crystal & space group & case & functional & remark & result & experiment \\
\hline
monoclinic ordered Si0.5Sn0.5 & Cm & at 6 gigapascals & GFN1-xTB (tight binding) & doubtful: this method may have relaxed the cell to another structure than the given one; without LO-TO splitting & highest-frequency Γ mode without LO–TO splitting 550 cm⁻¹ & - \\
rhombohedral TiSnPtS6 & R3 & at 8 gigapascals & r2SCAN+D3(BJ) & - & cell volume per atom 17.9 Å³/atom & - \\
MoHfTaC3 & Imm2 & - & HSEsol & - & cell volume per atom 10.9 Å³/atom & - \\
rhombohedral Mg2CdCuS4 & R3m & - & PET-MAD-S 1.6 (machine-learned potential) & without LO-TO splitting & highest-frequency Γ mode without LO–TO splitting 357 cm⁻¹ & - \\
rhombohedral YZrAs2 & R-3m & fixed YZrP2 cell & optB88-vdW & without LO-TO splitting & highest-frequency Γ mode without LO–TO splitting 267 cm⁻¹ & - \\
trigonal Cd4HgZnSe6 & P3m1 & - & DFT (LDA) & - & computed band gap 0.00 eV & - \\
tetragonal Ga2SnTe & I-42d & - & DFT-PBEsol & - & cell volume per atom 29.6 Å³/atom & - \\
tetragonal Rb2CdF4 & I4/mmm & (001) biaxial strain, ε = +0.8% & HSEsol & - & computed lowest direct bandgap 6.868 eV & - \\
tetragonal Ca2ScO3Cl & P4/nmm & fixed Sr2ScO3Cl cell & r2SCAN+D3(BJ)-ATM & - & computed lowest direct bandgap 4.589 eV & - \\
hexagonal HfZr2N3 & P-6m2 & - & BEEF-vdW & - & average DOS within approximately ±0.4 eV of the Fermi level 0.275 states/eV per atom & - \\
orthorhombic SrIrGe3 & Fmm2 & - & DFT-PBEsol & - & cell volume per atom 19.9 Å³/atom & - \\
rhombohedral TaSe2 & R-3m & uniaxially strained by -2.25% along [11-20], zero transverse strain & rSCAN & - & average DOS within approximately ±0.2 eV of the Fermi level 0.504 states/eV per atom; average v_F 5.319 10⁵ m/s & - \\
tetragonal PdPtNi2GeSi & P4mm & - & r2SCAN+rVV10 & - & cell volume per atom 12.9 Å³/atom & - \\
Cs3FI2 & P-3m1 & on the lattice of Cs3FBr2 & DFT-HSE06 & - & computed lowest direct bandgap 5.160 eV & - \\
monoclinic C2HgN2Se2 & P21/c & - & DFT (LDA) & - & cell volume per atom 19.6 Å³/atom & - \\
orthorhombic Ti2Ag5Au & Cmmm & - & DFT-r2SCAN & - & cell volume per atom 17.0 Å³/atom & - \\
DyIrSi3 & I4mm & +2% uniaxial strain along [100] & PBEsol+SOC & - & net magnetic moment μ 0.90 Bohr magnetons per atom & - \\
orthorhombic ZrVN2 & Pmma & fixed ZrTiN2 cell & DFT-PBEsol & - & average DOS within approximately ±0.2 eV of the Fermi level 0.582 states/eV per atom; spin polarization P close to the Fermi level 7.21 %; highest spin magnetic moment among all atomic sites 0.508 μB & - \\
Bi3InSe6 & R3m & - & PET-OMAD-S+D3(BJ) (machine-learned potential) & - & minimum optical phonon frequency ω_min at the Γ point (imaginary modes negative) 26.61 cm⁻¹ & - \\
cubic WNi3 & Pm-3m & - & DFT-HSE06 & - & heat of formation 0.28 eV per atom & - \\
SrCa3Li2 & P4mm & on the lattice of SrCa3Zn2 & DFT-HSE06 & - & computed band gap 0.00 eV & - \\
tetragonal ordered InP0.25As0.75 & P-4m2 & - & DFT-r2SCAN & - & unit cell dimension a 4.286 Å; cell length c 12.10 Å; D_calc 5.343 g/cm3; average nearest-neighbor distance ⟨d_NN⟩ 2.616 Å & - \\
monoclinic YNbO4 & P2/c & - & DFT-PBEsol & - & cell volume per atom 12.0 Å³/atom & YNbO4 (C2/c): volume 12.22 Å³/atom (diffraction) \\
monoclinic Mg6S5Te & Cm & - & vdW-DF & doubtful: it includes the strain energy of another functional's geometry & heat of formation -1.52 eV per atom & - \\
Cr4IrRh3 & I4/mmm & - & MS-PBEl & - & average DOS within approximately ±0.4 eV of the Fermi level 0.928 states/eV per atom & - \\
tetragonal Al2CS & I-42d & - & DFT-PBEsol & - & cell volume per atom 15.2 Å³/atom & - \\
trigonal MgCd3SeTe3 & P3m1 & uniaxial strain ε = -1.5% along [11-20] & HSEsol & - & cell volume per atom 32.0 Å³/atom & - \\
orthorhombic TiTa3Si2 & Fmm2 & - & DFT-PBEsol & doubtful & free-carrier plasma energy averaged over all directions 3.772 eV & - \\
orthorhombic ordered Sn0.25Ge0.125Si0.625 & Cmm2 & - & DFT (LDA) & doubtful: the gap is so narrow that the bands may be inverted & directionally averaged hole effective mass (harmonic mean) 0.173 m_0 & - \\
Ge2SiN4 & Fd-3m & +3% biaxial strain in the (111) plane & DFT-r2SCAN & without LO-TO splitting & highest-frequency Γ mode without LO–TO splitting 822 cm⁻¹ & - \\
tetragonal Al4C2SSe & I-4 & - & PET-OMAD-S (machine-learned potential) & - & bulk modulus K 109 GPa & - \\
monoclinic LiHgI3 & C2/m & - & rVV10 & - & heat of formation -0.93 eV per atom & - \\